compound, space group, lab value, method, atomic volume [Å³/atom]
anti-rutile Ti2N, -, volume 12.37 Å³/atom (diffraction), PBEsol, 12.0
VC, "P6_3/mmc, #194", VC (Fm-3m): volume 9.14 Å³/atom (diffraction), r2SCAN, 9.0
MnPd2, "Immm, #71", -, r2SCAN, 14.9
Al2SiB2, "P3m1, #156", -, r2SCAN, 11.7
Rb9In4As7, "P-1, #2", -, r²SCAN+rVV10, 34.4
K2MnV2O7, "P4_2/mnm, #136", -, r²SCAN+rVV10, 16.5
W5Ir2B14, "P2_1/m, #11", -, r2SCAN, 9.4
hollandite TiO2, -, TiO2 (P42/mnm): volume 10.39 Å³/atom (diffraction), r²SCAN+U, 12.9
HgTe, "P-3m1, #164", HgTe (F-43m): volume 33.85 Å³/atom (diffraction), r²SCAN+rVV10, 33.9
CaGa2O4, Cmcm, CaGa2O4 (P21/c): volume 13.29 Å³/atom (diffraction), r2SCAN, 10.4
Cu2SCl, "I-42d, #122", -, r2SCAN, 18.6
K4ZnMnV4O14, "P-4, #81", -, r²SCAN+U, 16.8
BaZnOS, Cmcm, "volume 19.47 Å³/atom (240 K, diffraction)", HSE06, 19.6
NaLa2BiSe2, "P-3m1, #164", -, rev-vdW-DF2, 30.8
LiB, P63/mmc, -, r2SCAN, 10.8
YZrTaO6, "P312, #149", -, PBE0, 13.2